When cubic calcium selenide CaSe in Fm-3m, cubic (on the lattice of PbSe) is calculated with DFT (LDA), the calculated E_g^dir is 2.758 eV. In the lab, unstrained CaSe (Fm-3m) shows a smallest direct gap of 4.9 eV (at an unstated temperature). We ran DFT (PBE) on cubic Na3SbSe4 (+1% biaxial strain in the (001) plane) and found that its calculated E_g^dir is 1.072 eV.